When TiC (Fm-3m) at ambient pressure is measured, the volume is 10.13 Å³/atom (diffraction). MEAM (force field) gives rock-salt TiC (Fm-3m) (at 9 GPa) a V/N of 10.4 Å³/atom.